First-principles data

We ran r2SCAN on a neutral Nb vacancy (site 3 of 5) in HfNb11 (C2/m) (36-atom cell, Nb-rich) and found that its E_form is 2.7 eV.
As measured, GaAgS2 (Pna21) has a band gap of 2.7 eV (nanostructure, 295 K, optical absorption). We ran DD-RSH-CAM on orthorhombic GaAgS2 and found that its computed width of the largest electronic gap close to EF is 2.883 eV and its computed energy separation between the highest filled and lowest empty states is 2.883 eV.
We ran r2SCAN on a (10-10) slab of AlK2F6 (~10 Å thick, indexed on the ordered crystal's axes, outermost K replaced by Rb) and found that its average DOS within approximately ±0.2 eV of the Fermi level is 1.509 states/eV per atom.
When NiTa8 (100) (I4/mmm, No. 139) (film thickness 9.5 Å) is calculated with HSEsol (remark: doubtful: it includes the strain energy of another functional's geometry), the specific surface energy is 3.2 J/m².
When ZnCu2SiS3Se (010) (Cm, No. 8) (film thickness 3.7 Å) is calculated with r2SCAN, the specific surface energy is 0.6 J/m².
We ran PBEsol+DMFT on a neutral Fe-site vacancy (VFe) in Co2FeHf3 (P-3m1, No. 164) (36-atom simulation cell) and found that its largest long-lived d-shell local moment in the paramagnetic state is 0.665 μB and its max. d-shell μ_inst is 1.736 μB.
When a 2D sheet of CrTa2Se6 (C2/m, No. 12) (1-layer slab) is calculated with r²SCAN+rVV10 (remark: doubtful: it includes the strain energy of another functional's geometry), the formation energy per atom is -0.8 eV per atom.
We ran HSE06 on RuP3 (001) (P-1, No. 2) (film thickness 18.1 Å) (remark: doubtful) and found that its workfunction is 5.2 eV.
When ilmenite SnZnO3 (10-11) (film thickness 17.5 Å) is calculated with r²SCAN+D3(BJ)-ATM, the CBM depth below vacuum is 5.2 eV.
We ran r2SCAN on a (110) film of Fe5CoNi4 (about 8 Å thick ({310} on the underlying tetragonal axes), with Pd for the outermost Fe) and found that its workfunction is 4.3 eV.
When the (100) surface of Sc3Pt2Al (Immm) (3.5 Å film) is calculated with HISS+SOC, the workfunction is 3.0 eV.
We ran r2SCAN on a substitutional Sb impurity at the Ge site (SbGe) (3-fold site) in ZrGe2N4 (R3m, No. 160) (1 out of 8) and found that its substitution energy E_sub is 1.5 eV.